Computed values

Calculations on Be4Se3S (P-43m) with PBEsol0 yield a computed lowest direct bandgap of 4.064 eV.

With PBE0@PBE, we obtain for Al2GaN3 (Cm) (Cm order with 50% unlike pairs) a computed lowest direct bandgap of 5.145 eV. In the lab, Al2GaN3 (alloy, P63mc) shows a band gap of 4.87 eV (film, optical transmittance and reflectance).

Calculations on Al3BN6Sc2 (P3m1) with RPBE yield a computed lowest direct bandgap of 2.284 eV.

Calculations on O2PbSn (P4mm) with LDA yield a computed lowest direct bandgap of 1.634 eV.

With GGA-PBE, we obtain for cubic zirconium dioxide (Fm-3m) (at 2 GPa) a computed lowest direct bandgap of 3.777 eV. When ZrO2 (monoclinic, P21/c) at ambient pressure is measured, the smallest direct gap is 5.3 eV (electron energy loss spectroscopy).

With GW (G0W0@LDA), we obtain for MoSeS (P-3m1) (+1.2% biaxial strain in the (0001) plane) a computed lowest direct bandgap of 1.863 eV.

Calculations on As4Ca4GaLi (Cm) (+1.6% uniaxial strain along [001]) with revPBE yield a computed lowest direct bandgap of 0.315 eV.

With PW91, we obtain for SiGe (R-3m) (+0.75% biaxial strain in the (0001) plane) a computed lowest direct bandgap of 0.293 eV.

Calculations on AlAs6Ga6Sb (Cm) (at 2 GPa) with HSE06@PBE yield a computed lowest direct bandgap of 1.219 eV.

Calculations on AlAs3GaIn (P3m1) (+5.4% shear strain between [0001] and [11-20]) with HSE06@PBE yield a computed lowest direct bandgap of 0.800 eV.

Calculations on 1T-hafnium disulphide (P-3m1) (+1% biaxial strain in the (0001) plane) with GW (G0W0@PBE) yield a computed lowest direct bandgap of 2.902 eV.

With HSE06@PBE, we obtain for Al3GaSb2As2 (Cmm2) (+2.4% biaxial strain in the (001) plane) a computed lowest direct bandgap of 0.972 eV.